Computed values

Task: estimate the optB86b-vdW result for monoclinic wolframite NbO4Sc.
Answer: calculated minimum vertical band gap 3.519 eV
Experiment gives it an optical gap of 4.8 eV (from a fit with excitons, not a Tauc plot, at room temperature, by diffuse reflectance, on a powder).

Q: What does DFT (PBEsol) give for monoclinic HgAl2PbCl4 (mercury aluminum lead chloride) (space group C2/m)?
A: The lowest zone-centre optic mode frequency (negative when imaginary) is -25.92 cm^-1.

Task: estimate the SevenNet-l3i5+D3(BJ) (machine-learned potential) result for Mo2SSe2Te (space group Pm) (+1% biaxial strain in the (001) plane) (remark: without LO-TO splitting).
Answer: highest phonon wavenumber at q = 0 (without LO–TO splitting) 365 cm^-1

Task: estimate the DFT (PBEsol) result for tetragonal NO2SrTa (space group P4mm).
Answer: lowest zone-centre optic mode frequency (negative when imaginary) 104.2 cm^-1